Simulation summary

dimagnesium tricarbide (Mg2C3) (C2/m, no. 12), (010) facet, 14.0 Å thick
functional: HSE03
electron affinity: 2.19 eV

ordered Hf0.5Ti0.5S2 (Imma, no. 74)
functional: SG4
formation energy: -1.40 eV/atom

RbMoPO5Cl (P4/nmm, no. 129)
functional: SOGGA
largest spin moment on one atom: 0.831 μB
measured: ordered moment = 0.53 μB (for Mo, at 1.5 K, by neutron diffraction, on a powder)

Hf8Co4Sn3Sb (Cm, no. 8)
functional: r²SCAN
density: 11.46 g/cm³
mean distance to the nearest neighbour: 2.587 Å
lattice constant a: 11.36 Å
lattice constant b: 7.404 Å
lattice constant c: 8.131 Å
β of the conventional cell: 114.9 °

Pt2Se3 (C2/m, no. 12), neutral Se self-interstitial (Se_i), 30-atom supercell, Se-rich conditions
functional: r²SCAN+D3(BJ)
formation energy: 2.23 eV

Mg3Ir2Cu (Cmmm)
functional: PET-MAD-S 1.6 (machine-learned potential)
bulk modulus: 117 GPa

SrMg2PtGe (I4mm, no. 107)
functional: r²SCAN
lattice constant a: 4.453 Å
lattice constant c: 11.33 Å

MgSc2CSb (P2/m, no. 10), Cl on the C site (Cl_C), 1-in-6 replacement
functional: GGA-PBEsol
substitution energy: 1.04 eV